r2SCAN+SOC gives Mo3Ru4Zn (R-3m) a formation energy of 0.11 eV per atom. MACE-MPA-0 (machine-learned potential) predicts that rhombohedral In5N3P2 (#160) has a formation energy of 0.08 eV per atom. SevenNet-l3i5 (machine-learned potential) predicts that rhombohedral Nb3CrN4 (#166) has a formation energy of -0.74 eV per atom. As measured, NbSn0.3333 (alloy, Pm-3n) has a formation enthalpy of -21.59 kJ/mol, or -0.1678 eV/atom (298 K, Knudsen effusion mass spectrometry at high temperature). DFT-HSE06 gives A15 Nb3Sn (#223) a formation energy of -0.26 eV per atom. SCAN gives PdSi3P4 (I-42m) (remark: doubtful: it includes the strain energy of another functional's geometry) a formation energy of -0.26 eV per atom. rVV10 predicts that orthorhombic TaV2C2 (#71) has a formation energy of -0.52 eV per atom. DFT-HSE06 predicts that orthorhombic Ti3Pt (#63) (remark: doubtful: it relaxed to a cell whose proportions differ from the given one's by over 8%) has a formation energy of -0.52 eV per atom. HSE06+D3(BJ) predicts that monoclinic ordered Hf0.5Ti0.5S0.5SeTe0.5 (#6) (remark: doubtful: it includes the strain energy of another functional's geometry) has a formation energy of -1.33 eV per atom. MS0 predicts that trigonal RbGeBiI6 (#149) (remark: doubtful: it includes the strain energy of another functional's geometry) has a formation energy of -0.77 eV per atom. PET-OMAD-S (machine-learned potential) gives tetragonal NbRh4Al5 (#123) a formation energy of -0.93 eV per atom. MS1 gives orthorhombic MgIr2S6 (#65) (remark: doubtful: it includes the strain energy of another functional's geometry) a formation energy of -0.19 eV per atom. DFT-PBEsol gives orthorhombic ordered YNi4Si0.5Ge0.5 (#71) a formation energy of -0.59 eV per atom. DFT (LDA) gives LiAg2TlSe2 (P-3m1) a formation energy of -0.35 eV per atom. optPBE-vdW predicts that orthorhombic MgZrPt4Ga2 (#38) (remark: doubtful: it includes the strain energy of another functional's geometry) has a formation energy of -0.82 eV per atom. vdW-DF2 predicts that trigonal ordered VPtSe3.5Te0.5 (#156) (ferromagnetically ordered) (remark: doubtful: it includes the strain energy of another functional's geometry) has a formation energy of -0.31 eV per atom. DFT-HSE06 gives orthorhombic ordered Sc2Te0.75Se0.25 (#38) (remark: doubtful: it includes the strain energy of another functional's geometry) a formation energy of -0.88 eV per atom.